crystal  symmetry  case  functional  remark  result  measured
GaAg  Pm-3m, no. 221  -  WC  -  volume per atom 17.0 Å^3/atom  volume 15.94 Å³/atom (diffraction)
NbKO$_3$  Pm-3m, no. 221  -2.25% biaxial strain in the (110) plane, other dimensions held  PBE  -  elastic strain energy 19.88 meV/atom; average of the two in-plane principal stresses (tension taken as positive) -10.76 GPa  -
SnGeO$_2$  Cmc2$_1$, no. 36  -  HSE06@PBE  -  calculated band gap 2.30 eV  -
SiGe  Pmm2  -  Tersoff (force field)  -  volume per atom 21.3 Å^3/atom  -
TiZrSr$_2$O$_6$  P4/mmm, no. 123  -  PBE  -  calculated band gap 2.43 eV  -
GeSi$_2$O$_6$  C2, no. 5  +0.5% uniaxial strain along [010]  PBE  -  unit cell dimension a 8.802 Å; b 5.029 Å; c-axis length 5.572 Å; density ρ 3.027 g/cm^3; mean nearest-neighbour (NN) spacing 1.645 Å; minimum distance from O to its nearest neighbors 1.627 Å  -
MoWS$_4$  P-6m2, no. 187  -  GFN1-xTB (tight binding)  doubtful: it relaxed to a cell whose proportions differ from the given one's by over 8%  volume per atom 17.3 Å^3/atom  -
SnGe$_7$  P-43m, no. 215  -  MACE-MPA-0 (machine-learned potential)  without LO-TO splitting  highest-frequency Γ mode without LO–TO splitting 252 cm-1  Ge0.875Sn0.125 (alloy, diamond cubic, biaxially strained, Fd-3m): highest zone-centre phonon 291.1 cm⁻¹ (film, 300 K, Raman spectroscopy)
In  I4/mmm  at 2 GPa  PBE  -  D(E) averaged from about 0.2 eV below to about 0.2 eV above E$_F$ 0.454 states/eV per atom; Fermi velocity averaged over the Fermi surface 14.90 10⁵ m/s; polarization-averaged intraband plasma energy 10.54 eV; ω$_p$ (basal plane) 10.69 eV; free-carrier plasma energy in the c direction 10.23 eV; mean ρ$_0$ × λ over crystal directions 7.095 10⁻¹⁶ Ω m²  In (I4/mmm) at ambient pressure: plasma energy 10.9 eV (unrestricted Drude plus two-Lorentz fit)
LiBGeO$_4$  I-4, no. 82  +2.4% biaxial strain in the (001) plane  SevenNet-0 (machine-learned potential)  -  lowest optical phonon frequency at Γ (imaginary shown as negative) 215.6 cm-1  -
Ti$_2$CN  R-3m, no. 166  -  GFN1-xTB (tight binding)  -  volume per atom 9.5 Å^3/atom  -
Sn$_4$Ge$_9$Si$_3$  P3m1, no. 156  -  r2SCAN  -  volume per atom 25.1 Å^3/atom  -
Mn$_2$PI  R-3m, no. 166  -  PBE  -  directionally averaged hole effective mass (harmonic mean) 0.488 mₑ; max. atomic spin moment m$_s$ 3.735 Bohr magnetons  -
NbAlPbLaO$_6$  F-43m, no. 216  -  LDA  -  volume per atom 11.6 Å^3/atom  -
PdFeB  Ima2, no. 46  -  r2SCAN  -  net spin moment 0.91 μB per atom  -
Zn$_2$CdMg$_3$Se$_6$  P3m1, no. 156  +3.38% shear strain between [1-100] and [0001]  MACE-MPA-0 (machine-learned potential)  -  elastic strain energy 1.414 meV/atom; tangential stress 0.501 GPa  -
TaNbCSi  Pmm2, no. 25  -  PBEsol  without LO-TO splitting  highest-frequency Γ mode without LO–TO splitting 592 cm-1  -
NiAs-type MnSe  -  +3% biaxial strain in the (0001) plane  PBE  without LO-TO splitting  highest-frequency Γ mode without LO–TO splitting 187 cm-1  -
InAgCa$_2$O$_4$  P4/mmm, no. 123  -  PW91  doubtful  directionally averaged hole effective mass (harmonic mean) 0.628 mₑ  -
B$_4$AlSbAs$_4$  Cm, no. 8  +4.5% shear strain between [010] and [001]  WC  -  directionally averaged hole effective mass (harmonic mean) 0.243 mₑ  -
ordered ZnS0.25Se0.25Te0.5  P3m1, trigonal  -  PBE  -  heat of formation -0.57 eV per atom  -
PtCo$_3$Si$_4$  R3, no. 146  +2.4% shear strain between [0001] and [1-100]  RPBE  -  D(E) averaged from about 0.2 eV below to about 0.2 eV above E$_F$ 0.431 states/eV per atom  -
ε-FeSi-type NiSi  -  -  SCAN  -  D(E) averaged from about 0.2 eV below to about 0.2 eV above E$_F$ 0.306 states/eV per atom  -
Ge3Si5C4  Pm  +1.6% biaxial strain in the (100) plane, other dimensions held  r2SCAN  -  D(E) averaged from about 0.4 eV below to about 0.4 eV above E$_F$ 0.155 states/eV per atom; average of the two in-plane principal stresses (tension taken as positive) 4.164 GPa  -